DFT results

YInSe2 (space group R-3m)
functional: SOGGA
highest zone-center phonon frequency of the computed cell: 205.5 cm-1

Se (space group Cmcm)
functional: HSE06+D3
calculated VBM–CBM gap: 1.55 eV
measured: Se (P3121): band gap = 1.85 eV

Ba2CdH6 (space group Fm-3m)
functional: r2SCAN+D3(BJ)
remark: doubtful
conduction-band effective mass: 0.47 m_0

Fr2MoOCl5 (space group I4mm)
functional: DFT-PBEsol
directional harmonic mean hole mass ⟨1/mh*⟩⁻¹: 2.877 m_0
modulus of rigidity (Hill average): 5.54 GPa
isotropic Young's modulus in the Voigt–Reuss–Hill (VRH) scheme: 14.17 GPa
C11: 16.70 GPa
C12: 5.62 GPa
C13: 8.51 GPa

Ga2AlInP4 (space group Amm2)
functional: GFN1-xTB (tight binding)
remark: without LO-TO splitting
highest Γ-point phonon frequency: 361 cm-1

NbAg2 (space group P6/mmm)
functional: r2SCAN-L
near-Fermi-level density of states (DOS, window half-width ≈ 0.4 eV): 0.431 states/eV per atom

BaS (barium sulfide) (space group P63/mmc)
functional: DFT-r2SCAN
lowest ω_opt(Γ) (< 0 if imaginary): 77.57 cm-1
directionally averaged lattice thermal conductivity κL at room temperature: 4.768 W m⁻¹ K⁻¹
in-plane (⊥ c) lattice thermal conductivity at room temperature: 4.576 W m⁻¹ K⁻¹
lattice thermal conductivity parallel to c (300 K): 5.152 W m⁻¹ K⁻¹
average lattice thermal conductivity of the isotopically pure crystal at room temperature: 4.791 W m⁻¹ K⁻¹

V2Ag3Au5 (space group Amm2)
functional: SevenNet-0 (machine-learned potential)
remark: doubtful: it relaxed to a cell whose proportions differ from the given one's by over 8%
highest zone-center phonon frequency of the computed cell: 168.1 cm-1
energy of mixing ΔE_mix (reference states: VAu4 and VAg4, both in space group I4/mmm): -17.70 meV/atom

MgVI4 (space group R-3m)
functional: HSE06+D3(BJ)
calculated VBM–CBM gap: 3.47 eV

ZrV2O4 (space group Imma), using the TiV2O4 cell parameters
functional: DFT-r2SCAN
lowest ω_opt(Γ) (< 0 if imaginary): 71.86 cm-1

NaAgCdSiO4 (space group I-4)
functional: DFT-HSE06
volume: 13.9 Å3/atom

CoPt2NiSi2 (space group R3m), -0.75% biaxial strain in the (0001) plane
functional: DFT-r2SCAN
length of lattice vector a: 3.778 Å
lattice constant c: 19.79 Å
density: 11.48 g cm⁻³
nearest-neighbor distance averaged over all atoms: 2.286 Å
minimum first-shell distance around Ni: 2.249 Å
largest Ni–ligand distance in the first coordination shell: 2.295 Å

AgIrS2 (space group R-3m)
functional: rSCAN
remark: doubtful: it includes the strain energy of another functional's geometry
E_form: -0.41 eV/atom

Ta3TiCN3 (space group P4mm)
functional: r2SCAN+SOC
remark: doubtful: it includes the strain energy of another functional's geometry
E_form: -1.15 eV/atom

MnTe (space group Cmc21)
functional: DFT (LDA)
magnetic moment per atom: 0.00 μB/atom

MgPbSnSe3 (space group P3m1)
functional: PET-MAD-S 1.6 (machine-learned potential)
bulk elastic modulus: 53 GPa

AgRhS2 (space group P3m1)
functional: DFT-r2SCAN
directional harmonic mean hole mass ⟨1/mh*⟩⁻¹: 1.081 m_0
ΔE (vs. R-3m phase): 62.14 meV/atom

IrPt2Sn (space group P4/mmm)
functional: PET-OMat-S (machine-learned potential)
bulk elastic modulus: 213 GPa

TaAsO5 (space group P4/nmm), uniaxial [110] strain of -1.2%
functional: DFT-r2SCAN
calculated Eg^dir: 4.846 eV

RbAcSe2 (space group P63/mmc)
functional: DFT-PBEsol
E_form: -1.77 eV/atom

CsRb3Au2Bi2 (space group Pm)
functional: HSEsol
calculated VBM–CBM gap: 1.21 eV

tetragonal silicon disulfide (space group I-42d), (001) biaxial strain, ε = -0.8%
functional: DFT-r2SCAN
length of lattice vector a: 5.500 Å
lattice constant c: 8.768 Å
density: 2.309 g cm⁻³
nearest-neighbor distance averaged over all atoms: 2.135 Å
minimum first-shell distance around S: 2.135 Å
largest S–ligand distance in the first coordination shell: 2.135 Å
measured: unstrained SiS2 (I-42d): a = 5.42, c = 8.718 Å (diffraction); unstrained SiS2 (orthorhombic, Ibam): density = 2.04 g/cm³

chalcopyrite magnesium germanium arsenide, under an applied pressure of 3 GPa
functional: PET-OMat-S+D3(BJ) (machine-learned potential)
volume: 23.4 Å3/atom

YInGaAlSb4 (space group Pm)
functional: r2SCAN+D3(BJ)
remark: doubtful
average high-frequency dielectric constant: 12.00
directionally averaged long-wavelength refractive index: 3.463

Sc2GaAl (space group Pmma)
functional: DFT (LDA)
near-Fermi-level density of states (DOS, window half-width ≈ 0.2 eV): 0.456 states/eV per atom

HfPtSi (space group Pnma)
functional: DFT-r2SCAN
modulus of rigidity (Hill average): 111.5 GPa
isotropic Young's modulus in the Voigt–Reuss–Hill (VRH) scheme: 283.8 GPa
VRH Poisson's ratio: 0.273
polycrystalline longitudinal elastic wave velocity vl: 5.063 km/s
isotropic aggregate VS: 2.829 km/s
Debye temperature derived from elastic moduli: 372.4 K

Al4NP3 (space group Amm2), +1.5% biaxial strain in the (001) plane
functional: WC
remark: doubtful: the gap is so narrow that the bands may be crossed or inverted
calculated Eg^dir: 0.064 eV

AgCa2GaSe4 (space group I-42m)
functional: PBE0
volume: 30.2 Å3/atom

K2PbZnF6 (space group Fm-3m)
functional: DFT (LDA)
E_form: -2.64 eV/atom

SrPbSn2O6 (space group R3)
functional: DD-r2SCANH+SOC
calculated VBM–CBM gap: 4.37 eV

AlB3N3P (space group R3m)
functional: MS-PBEl
E_form: -0.58 eV/atom

ScPt2 (space group I4/mmm)
functional: DFT-PBEsol
volume: 16.5 Å3/atom